DFT results

PbNiK2N6O12 [Fm-3, #202] by TASK → largest spin moment on one atom 1.483 μB
TiV2Se6, sheet by HISS → largest spin moment on one atom 1.745 μB
MoKPO5Cl(100) surface [P4/nmm, #129], 6.4 Å film by LDA → largest spin moment on one atom 0.769 μB
Ca2CuFeO3S, (100) film, about 8 Å thick, with Al for the outermost Fe by HSE12s → largest spin moment on one atom 4.127 μB
thortveitite-type Sc2Ge2O7, point defect W(Ge), 1 in 6 by PBEsol (remark: doubtful: two programs disagree under PBEsol) → largest spin moment on one atom 0.803 μB
MnLaSbO6(11-20) surface [P312, #149], 7.7 Å film by HSE06 → largest spin moment on one atom 2.739 μB
VCdI4 [C2/m], sheet, 2 layers by LDA → largest spin moment on one atom 2.772 μB
europium iodide EuI2 [Pnma, #62] by HSE06 → largest spin moment on one atom 6.984 μB
RbMnVBr6 [P312], (11-20) surface, 6.7 Å film by vdW-DF-cx → largest spin moment on one atom 4.595 μB
barium osmium fluoride BaOsF6 [R-3, #148], (11-20) surface plane, 3.7 Å film by r2SCAN+D3(BJ)-ATM → largest spin moment on one atom 1.173 μB
barium titanium lead oxide Ba3Ti2PbO9 [P-3m1, #164], point defect V(Ba)^0 (site 2 of 2), 30-atom cell by r2SCAN → largest spin moment on one atom 0.187 μB
RbLiRhF6 [P312], (11-20) surface, 10.5 Å film by r2SCAN+rVV10 → largest spin moment on one atom 0.631 μB
nickel zinc oxide Ni4ZnO5 [Immm, #71] by r2SCAN (remark: not the ground state) → largest spin moment on one atom 1.701 μB
HfMnAs2O8 [I-4m2, #119] by r2SCAN+rVV10 (remark: not the ground state) → largest spin moment on one atom 4.423 μB
cesium rhenium fluoride CsReF6 [R-3, #148], (11-20) surface plane, 4.0 Å film by HISS → largest spin moment on one atom 1.163 μB
Sr2Mn2SnO8 [C2/m], (110) surface, 10.4 Å film by r2SCAN → largest spin moment on one atom 2.622 μB
Fe2Na2OSe2 [I4/mmm, #139] by HSE12s → largest spin moment on one atom 3.518 μB; vs measured: ordered moment = 3 μB (powder, for Fe, 57Fe Mössbauer hyperfine field extrapolated to 0 K)
Cs2PbCl2At2 [I4/mmm], neutral H interstitial, 35-atom cell by r2SCAN (remark: doubtful) → largest spin moment on one atom 0.791 μB
vanadium chromium gallium selenide V2Cr2GaSe8 [Imm2, #44], (110) surface plane, 5.0 Å film by PBEsol → largest spin moment on one atom 2.205 μB
GdSF [P4/nmm, #129] by BEEF-vdW → largest spin moment on one atom 6.757 μB
CrZnPO5 [P-1, #2] by mBEEF → largest spin moment on one atom 2.848 μB
titanium cobalt silicide TiCo2Si, slab cut parallel to the (110) plane, about 8 Å thick, with Ni for the outermost Co by PBEsol (remark: doubtful) → largest spin moment on one atom 0.794 μB
Mg7NiO8 [P4/mmm] by r2SCAN+rVV10 → largest spin moment on one atom 1.692 μB
shandite Co3Sn2Se2 [R-3m], neutral Co-on-Se antisite, 28-atom cell by HISS → largest spin moment on one atom 1.988 μB